Calculated properties

| crystal | symmetry | system | functional | remark | result | experiment |
|---|---|---|---|---|---|---|
| cubic V3Ni2Si | #227 | (3 1 1) surface plane | r2SCAN meta-GGA | - | specific surface energy 2.49 J/m² | - |
| cubic Sr3Al2Ge3O12 | #230 | (1 0 0) surface plane | r2SCAN meta-GGA | may be polar | specific surface energy 1.33 J/m² | - |
| trigonal BiSBr | #164 | - | HSE06 hybrid DFT | - | calculated direct gap Eg^dir 1.85 eV | BiSBr (Pnma): smallest direct gap 2.03 eV (film, photothermal deflection spectroscopy) |
| orthorhombic Zr2MoRe2Os | #63 | - | r2SCAN meta-GGA | - | theoretical density 13.33 g/cm3; E_compound − E_competing phases 63 meV/atom; cohesive energy 7.05 eV/atom; total density of states (TDOS) at EF 0.85 per eV per atom | - |
| CsIr4Ge3 | P4/mmm | - | r2SCAN+rVV10 | - | calculated band-gap energy 0.00 eV | - |
| beta-VTeO4 | P21/c | - | HSE06 hybrid DFT | - | calculated direct gap Eg^dir 3.54 eV | - |
| monoclinic Ba8Sb2Te2S3 | #12 | - | r2SCAN+rVV10 | - | maximum local magnetic moment 0.08 Bohr magnetons; magnetization 0.02 T; Fermi-level spin polarization magnitude 64 % | - |
| hexagonal NaGaSiO4 | #173 | - | r2SCAN meta-GGA | - | compression modulus 54 GPa | - |